r2SCAN+U run on MgCoPt₆O₁₂ in Pmmm finished: volume = 11.2 A^3/atom
DFT-r2SCAN run on Co2NbGa in F-43m finished: volume = 13.6 A^3/atom [lab value: Co2NbGa (Fm-3m): volume = 13.17 Å³/atom (diffraction)]
r2SCAN+rVV10 run on Cd4Se3S in Pmn21 finished: volume = 27.5 A^3/atom
DFT-r2SCAN run on ZrSnO₃ in R3̄ finished: volume = 18.2 A^3/atom
DFT-r2SCAN run on Y4SeS5 in C2/m finished: volume = 26.4 A^3/atom
DFT-r2SCAN run on ordered CuInTe₀.₅S₁.₅ in C2 finished: volume = 23.2 A^3/atom
DFT-r2SCAN run on CaMg₄Ag₂ in I4/mmm finished: volume = 21.7 A^3/atom
DFT-r2SCAN run on In₂ZrSe₃ in P2₁/m finished: volume = 28.5 A^3/atom
DFT-r2SCAN run on Ti₃Co₄Zn in R3̄m finished: volume = 12.7 A^3/atom
r2SCANh run on Ba7Mo4O19 in C2/m finished: volume = 14.7 A^3/atom
r2SCAN+D4 run on LaTa₂SbO₉ in Cmcm finished: volume = 13.4 A^3/atom
r2SCAN+rVV10 run on KNaPtTe₂ in Cmc2₁ finished: volume = 29.4 A^3/atom
r2SCAN+rVV10 run on Al2Se3 in I41md finished: volume = 27.2 A^3/atom [lab value: Al2Se3 (Cc): volume = 24.63 Å³/atom (diffraction)]
r2SCAN+rVV10 run on LaIr₃ in R3̄m finished: volume = 18.3 A^3/atom
DFT-HSE06 run on Pb₂YSbO₆ in C2/c finished: volume = 14.5 A^3/atom [lab value: volume = 14.33 Å³/atom (300 K, diffraction)]
DFT-r2SCAN run on Sr₃W₂O₉ in R3̄c finished: volume = 13.3 A^3/atom
r2SCAN+rVV10 run on Ag₂GeTe₂Se in Imm2 finished: volume = 28.8 A^3/atom
r2SCAN+rVV10 run on Mg₃SeS₂ in Cc finished: volume = 23.6 A^3/atom
r2SCAN+rVV10 run on BiInTe in P3m1 finished: volume = 36.2 A^3/atom
HSE06+D3 run on phosphorus oxybromide in Pnma finished: volume = 27.3 A^3/atom [lab value: volume = 29.13 Å³/atom (diffraction)]
r2SCAN+rVV10 run on SrRhAl₄ in Pmma finished: volume = 19.6 A^3/atom
r2SCAN+rVV10 run on Zr₂CAs in P6₃/mmc finished: volume = 16.4 A^3/atom
DFT-r2SCAN run on Cu₂NiO₃ in Pmmn finished: volume = 9.8 A^3/atom
r2SCAN+rVV10 run on ordered AlSb₀.₅P₀.₅ in I4̄2d finished: volume = 24.4 A^3/atom
HSEsol run on CsEr₂Cu₃S₅ in Cmcm finished: volume = 20.2 A^3/atom [lab value: volume = 21.11 Å³/atom (diffraction)]
DFT-r2SCAN run on Y4Ir7Ga6 in Im-3m finished: volume = 17.2 A^3/atom
DFT-r2SCAN run on Zr₂B in Cmcm finished: volume = 16.9 A^3/atom
DFT-r2SCAN run on TmMgGa in P-62m finished: volume = 21.6 A^3/atom [lab value: volume = 21.75 Å³/atom (diffraction)]
DFT-r2SCAN run on CaGaO(BO₃) in Ccc2 finished: volume = 13.4 A^3/atom [lab value: volume = 13.38 Å³/atom (diffraction)]
DFT-r2SCAN run on Mg5ZnN4 in Pmmn finished: volume = 12.1 A^3/atom
r2SCAN+D4 run on zircon-type lutetium orthovanadate finished: volume = 12.7 A^3/atom [lab value: volume = 12.80 Å³/atom (298 K, diffraction)]
HSE06+D3 run on brookite (titanium dioxide) finished: volume = 10.4 A^3/atom [lab value: volume = 10.72 Å³/atom (diffraction)]